r2SCAN predicts that cubic silicon(IV) oxide [No. 221] (remark: has imaginary modes; without LO-TO splitting) has a highest-frequency Γ mode without LO–TO splitting of 1260 cm⁻¹. Measurements on SiO2 (P42/mnm) find a highest zone-centre phonon of 966.2 cm⁻¹ (Raman). r2SCAN gives the inner-shell 1s electrons of O atoms in orthorhombic BaTiOF₄ [Pbcm, no. 57] (reference: IrO2, in space group 136) a binding energy relative to the valence band maximum of 527.55 eV, a core-level binding energy shift of -2.45 eV, a core-level binding energy shift due to initial-state effects of -4.07 eV and a final-state part of the XPS binding energy shift of 1.63 eV. HSE06 + spin-orbit coupling gives electrons in PbS [Pnma] a thermopower S with 1e+18 carriers/cm³ at 300 K of -436 μV K⁻¹, a thermopower S with 1e+19 carriers/cm³ at 300 K of -250 μV K⁻¹, a thermopower S with 1e+20 carriers/cm³ at 300 K of -105 μV K⁻¹ and a thermopower S with 1e+21 carriers/cm³ at 300 K of -56 μV K⁻¹. r2SCAN predicts that monoclinic dibismuth tetroxide [No. 15] has a temperature derivative of the valence band maximum energy at 300 K without thermal expansion of 0.43 meV/K, a VBM ZPR (fixed lattice) of 205 meV and a VB edge energy shift ΔE<sub>v</sub> at 300 K excluding lattice expansion of 291 meV. r2SCAN gives rhombohedral BiZnO<sub>3</sub> [No. 146] an energy of the nonpolar reference structure relative to the polar phase of 57.8 meV/atom. r²SCAN+rVV10 predicts that orthorhombic CaIn<sub>2</sub>Se<sub>4</sub> [No. 66] has an average Ca vibrational frequency ω<sub>av</sub> of 125 cm⁻¹, an average In vibrational frequency ω<sub>av</sub> of 124 cm⁻¹ and an average Se vibrational frequency ω<sub>av</sub> of 136 cm⁻¹. r2SCAN predicts that chalcopyrite-type LiPN<sub>2</sub> has a u<sub>rms</sub> of Li along c at 298 K of 0.116 Å, an rms displacement of Li perpendicular to c at 298 K of 0.092 Å, a u<sub>rms</sub> of P along c at 298 K of 0.052 Å, an rms displacement of P perpendicular to c at 298 K of 0.050 Å, a u<sub>rms</sub> of N along c at 298 K of 0.068 Å and an rms displacement of N perpendicular to c at 298 K of 0.061 Å. HSE06 predicts that monoclinic MnTiO<sub>4</sub> [No. 14] has an electronic dielectric constant of 7.17, a n of 2.68, a double refraction of 0.208, a reflectivity below the band gap of 0.208 and an electronic polarisability of 9.51 Å³ per formula unit. r2SCAN gives Hf2FePtBi2 [I-42d] (at 600 K) a median mean free path of heat carriers of 26 nm, a thermal-conductivity-weighted median phonon group velocity of 2.0 km/s and a median τ<sub>ph</sub> (heat carriers) of 12 ps. r2SCAN predicts that Ba3In2MoO9 [Immm] (at 300 K) has a frequency at 50% cumulative lattice thermal conductivity of 64 cm⁻¹ and a frequency at 90% cumulative lattice thermal conductivity of 202 cm⁻¹. r²SCAN+U predicts that triclinic vanadium(IV) oxide [No. 2] (T = 600 K) has a frequency at 50% cumulative lattice thermal conductivity of 82 cm⁻¹ and a frequency at 90% cumulative lattice thermal conductivity of 401 cm⁻¹. r²SCAN+rVV10 predicts that orthorhombic vanadium(V) fluoride [No. 62] has an average on-site harmonic force constant for vanadium of 721 N/m and an average on-site harmonic force constant for fluorine of 186 N/m. r2SCAN predicts that orthorhombic cesium vanadium trioxide [No. 57] (T = 300 K) has a median group speed of heat-carrying modes in the direction of poorest heat conduction of 1.2 km/s and a median τ of heat-carrying phonons along the direction of lowest κ of 2.1 ps. r2SCAN gives orthorhombic ZrSnO<sub>4</sub> [No. 65] an electronic dielectric constant of 4.32, an ionic contribution to the dielectric constant of 14.1, a n of 2.08, a double refraction of 0.148, a reflectivity below the band gap of 0.123 and an electronic polarisability of 9.42 Å³ per formula unit. r²SCAN+rVV10 gives orthorhombic MnSbSe<sub>2</sub>Br [No. 62] (T = 300 K) an a-axis lattice thermal conductivity of a single 100 nm grain of 0.72 W/(m K), a κ<sub>L</sub> along b in a single 100 nm grain of 1.3 W/(m K) and a κ<sub>L</sub> along c in a single 100 nm grain of 0.59 W/(m K). r2SCAN gives tetragonal Hf<sub>3</sub>Pd<sub>4</sub>Sb<sub>4</sub> [No. 121] an electronic dielectric constant of 16.7, an ionic contribution to the dielectric constant of 2.88, a n of 4.09, a double refraction of 0.037, a reflectivity below the band gap of 0.368 and an electronic polarisability of 49.9 Å³ per formula unit.